Calculated properties

Crystal  Space group  System  Method  ΔHf [eV atom⁻¹]  measured
Li2ZrI6  P-31m  -  r2SCAN+rVV10  -1.22  -
Ca-Pt-Zn compound CaPt₂Zn₄  P4₂/mnm  -  DFT-r2SCAN  -0.65  -
manganese zirconium molybdenum oxide (MnZr₇Mo₈O₃₂)  P1  -  DFT-HSE06  -2.56  -
rubidium platinum germanide (Rb₂Pt₂Ge)  P3̄m1  no spin  optB86b-vdW  -0.24  -
hafnium tin oxide (Hf₂SnO₅)  Cmmm  -  DFT-r2SCAN  -2.95  -
Ag₂CdGeTe₂S₂  C2  -  r2SCAN+rVV10  -0.28  -
Nb-Mn compound NbMn  Pm3̄m  -  DFT-r2SCAN  0.02  -
Th-Hf compound Th₃₁Hf  Pm3̄m  -  DFT-r2SCAN  0.02  -
Ta3SiS6  P63/mcm  no spin  r2SCAN+rVV10  -1.05  -
ordered inverse spinel Mg₂TiO₄  -  -  DFT-r2SCAN  -3.18  Mg2TiO4 (alloy, Fd-3m): formation enthalpy -2163 kJ/mol, or -3.203 eV/atom (298 K, quoted from thermochemical tables)
SnGe4Te4Se  R3m  -  HSE06+D3  -0.15  -
SrFe₂Sb₂O₈  P2₁/c  -  r2SCAN+U  -1.74  -
ScAsO₃  R3m  -  HSEsol  -2.52  -
Hf₆C₅O  C2/m  -  DFT-r2SCAN  -1.42  -
SbB₁₅Se₁₆  Cm  no spin  r2SCAN+D4  -0.10  -
hafnium tin oxide (Hf₃SnO₈)  P2  -  r2SCAN+rVV10  -3.35  -